First-principles data

Task: estimate the PBE result for the (001) surface of NiFe (Cccm) (3.7-Å-thick slab).
Answer: net magnetic moment μ 1.80 μB/atom

Task: estimate the LDA result for the (110) surface of TiTaSi$_{4}$ (F222) (8.2-Å-thick slab).
Answer: mean distance to the closest neighbouring atom 2.491 Å, vertical distance between the film's topmost and bottommost nuclei 7.197 Å and shortest interatomic contact 2.455 Å

Q: What does PBEsol give for the (100) surface of NbW (Cmmm) (8.0-Å-thick slab)?
A: The workfunction is 3.98 eV.

Q: What does PBE give for ordered In$_{0.5}$Ga$_{0.5}$Sn$_{2}$P (P$\bar{6}$m2)?
A: The electronic DOS in a window of about ±0.4 eV centered on the Fermi energy is 0.457 states/eV per atom.

Experimentally, TiO2 (rutile, P42/mnm) has a mean surface energy of 2.2 J/m² (calorimetry).
Q: What does r2SCAN give for the (10$\bar{1}$1) surface of titanium dioxide (TiO$_{2}$) (P6$_{2}$22) (7.8-Å-thick slab) (remark: doubtful: it includes the strain energy of another functional's geometry)?
A: The specific surface energy is 0.31 J/m^2.

Q: What does MACE-MPA-0+D3(BJ) (machine-learned potential) give for ordered Ba$_{0.5}$Sr$_{0.5}$Hf$_{0.75}$Zr$_{0.25}$O$_{3}$ (P4mm) (remark: doubtful: the cell and its end members may not have kept one structure)?
A: The enthalpy of mixing ΔH$_{mix}$ from the P4/mmm end members BaSrHf$_{2}$O$_{6}$ and BaSrZr$_{2}$O$_{6}$ is 0.892 meV/atom.

Q: What does LDA give for the (101) surface of TlSe-type thallium indium ditelluride (10.9-Å-thick slab)?
A: The E$_{vac}$ − E$_{CBM}$ is 4.32 eV.

Q: What does PET-OMat-S (machine-learned potential) give for Cr2VTe4 (C2/m)?
A: The atomic volume is 24.4 A^3/atom.

Q: What does PBE give for a Na-for-Hf substitution in HfTi$_{2}$C$_{3}$ (P$\bar{3}$m1) (1-in-4 replacement)?
A: The substitutional energy is 7.12 eV.

Task: estimate the optB88-vdW result for a two-dimensional crystal of α-titanium trichloride (2-layer).
Answer: electronic DOS in a window of about ±0.2 eV centered on the Fermi energy 0.720 states/eV per atom, near-E$_{F}$ spin polarization 99.99 % and largest atomic spin magnetic moment 0.928 μB

Q: What does PBEsol give for Ta2WRu (P4/mmm)?
A: The atomic volume is 16.0 A^3/atom.

Q: What does PBE give for ordered Mg$_{0.75}$Zn$_{0.25}$S (P$\bar{4}$3m)?
A: The static dielectric constant κ is 7.3.

Task: estimate the PBEsol result for AgCuCl2 (P3m1) (remark: doubtful: it includes the strain energy of another functional's geometry).
Answer: ΔH$_{f}$ -0.37 eV atom⁻¹

Q: What does PBEsol give for ZnGeO3 (C2/m)?
A: The static dielectric constant κ is 12.6.

Q: What does PBE give for the (010) surface of Zr$_{3}$WRu$_{2}$Si$_{3}$ (Amm2) (17.8-Å-thick slab)?
A: The workfunction is 3.92 eV.

Q: What does HSE06 give for a sheet of SnGeS2Se2 (Pm) (3 layers)?
A: The theoretical direct band gap is 0.689 eV.

Q: What does optB88-vdW give for the (110) surface of zinc-blende Si$_{0.5}$Ge$_{0.5}$ (film thickness: 9.8 Å, termination: H)?
A: The theoretical direct band gap is 1.223 eV.

Q: What does PBE0@PBE give for a thin (11$\bar{2}$0)-oriented layer of lanthanum lutetium oxide (LaLuO$_{3}$) (approximately 8 Å thick, indexed in the unit cell of the ordered structure)?
A: The VBM depth below vacuum is 5.87 eV.

Task: estimate the PBEsol result for a Hg-for-In substitution (site 1 of 5) in In$_{5}$AlP$_{3}$As$_{3}$ (P3m1) (1-in-15 replacement).
Answer: length of lattice vector a 4.176 Å, lattice constant c 20.45 Å, average distance from the dopant site to its 4 nearest neighbors 2.535 Å and change in average atomic volume -0.256 %

Task: estimate the MACE-MPA-0 (machine-learned potential) result for BaCaAl7Ga (P2).
Answer: VRH shear modulus G 22.34 GPa, Hill Young's modulus E$_{H}$ 58.56 GPa, highest Γ-point phonon frequency of the simulation cell 333.3 cm-1 and enthalpy of mixing ΔH$_{mix}$ from the Cmmm end members BaCaAl$_{8}$ and BaCaGa$_{8}$ 7.080 meV/atom

Task: estimate the PBEsol result for the (11$\bar{2}$0) surface of Sn$_{3}$CGe$_{2}$ (P3m1) (6.1-Å-thick slab).
Answer: mean distance to the closest neighbouring atom 2.372 Å, vertical distance between the film's topmost and bottommost nuclei 5.201 Å and shortest interatomic contact 1.457 Å

Task: estimate the PBEsol result for the (110) surface of VNiP (F$\bar{4}$3m) (5.7-Å-thick slab).
Answer: electronic DOS in a window of about ±0.2 eV centered on the Fermi energy 0.927 states/eV per atom, near-E$_{F}$ spin polarization 45.39 % and largest atomic spin magnetic moment 1.400 μB

As measured, undoped ZnS (phase not stated) has a band gap of 3.68 eV (300 K).
Task: estimate the PBE result for a neutral Zn vacancy (site 1 of 8) in zinc sulphide (ZnS) (P3m1) (48-atom supercell) (remark: doubtful: the moment doesn't fit the electron count, so bands are partly filled on this k-mesh).
Answer: theoretical largest energy gap near the Fermi level 1.725 eV and theoretical energy gap between occupied and unoccupied states 0.000 eV

Experiment gives Li2Sn5 (P4/mbm) a = 10.274, c = 3.125 Å (diffraction).
Task: estimate the PBEsol result for Li$_{2}$Sn$_{5}$ (P4/mbm).
Answer: length of lattice vector a 10.21 Å and lattice constant c 3.077 Å

Q: What does PBE+D3(BJ) give for SnPtS2Se2 (Pm)?
A: The atomic volume is 21.3 A^3/atom.

In experiments on Zn (P63/mmc), the mean surface energy is 0.83 J/m² (solid at melting point).
Q: What does LDA (VWN) give for the (10$\bar{1}$0) surface of hcp zinc (6.8-Å-thick slab) (remark: doubtful: it includes the strain energy of another functional's geometry)?
A: The specific surface energy is 0.97 J/m^2.

Q: What does LDA give for a two-dimensional crystal of ordered Hf$_{0.5}$Zr$_{0.5}$S$_{2}$ (C2/m) (2-layer)?
A: The VBM depth below vacuum is 6.57 eV.

Q: What does r2SCAN+rVV10 give for the (10-10) surface of WN (P63mc) (5.0 Å film) (remark: doubtful: it includes the strain energy of another functional's geometry)?
A: The specific surface energy is 1.44 J/m^2.

Task: estimate the PBE result for rhombohedral BiAlO$_{3}$.
Answer: mean electronic dielectric constant ε$_{∞}$ 6.018, n$_{∞}$ (orientational average) 2.453 and linear birefringence (e-ray index minus o-ray index) -0.068

Task: estimate the PBEsol result for a neutral N vacancy (site 3 of 4) in GeSi$_{2}$N$_{4}$ (Cc) (28-atom supercell).
Answer: theoretical largest energy gap near the Fermi level 1.195 eV and theoretical energy gap between occupied and unoccupied states 0.121 eV

Q: What does HSE06 give for the (001) surface of In$_{2}$WO$_{6}$ (P4$_{2}$/mnm) (9.6-Å-thick slab)?
A: The E$_{vac}$ − E$_{CBM}$ is 2.96 eV.

Task: estimate the PBE+D3(BJ) result for a two-dimensional crystal of indium monosulfide (InS) (R3m) (2-layer).
Answer: VBM depth below vacuum 6.09 eV